Simulation summary

Within GGA-PBEsol, a S substitutional on As in As1 B4 P2 Sb1 (space group Cm) (1 out of 4) is found to have a theoretical maximum bandgap in the neighbourhood of the Fermi energy of 0.309 eV and a theoretical E_gap (HOMO-LUMO) of 0.000 eV.
Ge1 Li1 Pd1 Sc1 (space group F-43m) was studied in HSE, where its theoretical maximum bandgap in the neighbourhood of the Fermi energy equals 0.795 eV and its theoretical E_gap (HOMO-LUMO) equals 0.795 eV.
Within GGA-PBEsol, a Sn substitutional on Ni in D011 NiAl3 (1 out of 8) is found to have an electronic DOS in a window of about ±0.4 eV centered on the Fermi energy of 0.275 states/eV per atom.
Within DFT-LDA, a free-standing 2D crystal of 4H-CdBr2 (1-layer slab) is found to have an ionization potential of 7.43 eV.
Within r²SCAN, C2 In1 Si1 Zr4(11-20) surface (space group P-6m2) (5.0 Å slab) is found to have a mean distance to the closest neighbouring atom of 2.336 Å, a distance between the top and bottom atomic planes of the slab of 3.257 Å and a shortest nearest-neighbor distance of 2.143 Å.
Within HSE, a Cl substitutional on Br (site 1 of 3) in Br6 K2 Te1 (space group P2_1/c) (dopant: Cl, 4.17%) is found to have a theoretical maximum bandgap in the neighbourhood of the Fermi energy of 3.090 eV and a theoretical E_gap (HOMO-LUMO) of 3.090 eV. When undoped Br6 K2 Te1 (P21/c) is measured, the optical gap is 2.17 eV (optical).
An Ag substitutional on vanadium in tetragonal rutile VO2 (1 out of 8) was studied in GGA-PBEsol, where its ΔE_sub equals 5.77 eV.
Ag4 Ga5 Zn2 (space group C2/m) was studied in GGA-PBEsol, where its average volume per atom equals 16.3 A^3/atom.
The neutral O vacancy (site 1 of 3) in O1 Zn1 (space group R3m) (24-atom host supercell, O-rich regime) was studied in MACE-MPA-0+D3(BJ) (machine-learned potential), where its E_form equals 4.44 eV.
Within HSE06+D3(BJ), GaPSe4 (space group P-1) is found to have a theoretical maximum bandgap in the neighbourhood of the Fermi energy of 2.001 eV and a theoretical E_gap (HOMO-LUMO) of 2.001 eV.
Within r²SCAN, Fe1 Ru1 Sc1 Zr1(110) surface (space group F-43m) (11.1 Å slab) is found to have a net spin moment of 0.36 μB/atom.
Within HSE, ordered Mg0.5Hg0.5Te (space group I-42d) is found to have an electron effective mass of 0.12 m_0.